First-principles data

Compound & Symmetry & System & Method & Remark & Result & observed \\
\hline
Ti$_{2}$PS$_{2}$ & R-3m & vanadium-on-Ti substitution, 1 of 14 replaced & r2SCAN+D3(BJ) & - & electronic DOS in a window of about ±0.4 eV centered on the Fermi energy 0.428 states/eV per atom; electron spin polarization in an energy window around E$_{F}$ 5.21 %; total spin magnetic moment of the cell 2.162 Bohr magnetons; maximum local spin moment 1.747 Bohr magnetons & - \\
Zr$_{5}$RuSb$_{3}$ & P6$_{3}$/mcm & neutral antisite Ru on the Zr sublattice (Ru$_{\mathrm{Zr}}$) (7-fold site), supercell size: 36 atoms & r2SCAN+SOC & - & electronic DOS in a window of about ±0.4 eV centered on the Fermi energy 0.614 states/eV per atom & - \\
Ca4Ag3Ge & R-3m & - & DFT (LDA) & - & electronic DOS in a window of about ±0.4 eV centered on the Fermi energy 0.427 states/eV per atom & - \\
Mg$_{2}$IrAl$_{3}$ & R-3m & neutral vacant Ir site (Va$_{\mathrm{Ir}}$), supercell size: 24 atoms & rev-vdW-DF2 & - & electronic DOS in a window of about ±0.4 eV centered on the Fermi energy 0.333 states/eV per atom & - \\
Ca$_{2}$HfO$_{4}$ & Pbam & - & MACE-MPA-0 (machine-learned potential) & - & cell volume per atom 13 A^3/atom & - \\
RhPdZnGa & P4mm & (110) surface, 10.7 Å film & TASK & - & work function 4.6 eV & - \\
HfAuAl & F-43m & neutral antisite Au on the Al sublattice (Au$_{\mathrm{Al}}$), 48-atom supercell, elemental reference states & DFT-PBEsol & doubtful & energy of formation 1.2 eV & - \\
Pb₁₀TeSSe₈ & P1̄, no. 2 & - & PET-OMAD-S (machine-learned potential) & - & bulk modulus 47 GPa & - \\
Sr3Pb5O8 & Cm & - & DFT-HSE06 & doubtful: it includes the strain energy of another functional's geometry & PbO–SrO mixing energy (Pbcm endmembers as reference) 50.00 meV per atom & - \\
Ta$_{9}$VGe$_{6}$ & Amm2 & - & vdW-DF3-opt2 & - & electronic DOS in a window of about ±0.4 eV centered on the Fermi energy 0.572 states/eV per atom & - \\
FePt$_{3}$ & P6$_{3}$/mmc & - & DFT-PBEsol & - & ΔH$_{f}$ -0.1 eV atom⁻¹ & FePt3 (Pm-3m): formation enthalpy -82.78 kJ/mol (high-temperature direct synthesis calorimetry) \\
Sc$_{2}$PtPd & - & slab cut parallel to the (110) plane, t ≈ 9 Å, outermost Pd atoms replaced with Ru & DFT-PBEsol & - & nearest-neighbor distance averaged over all atoms 2.708 Å; thickness excluding van der Waals radii 6.958 Å; distance from a substituted site to the nearest host atom in the film 2.586 Å & - \\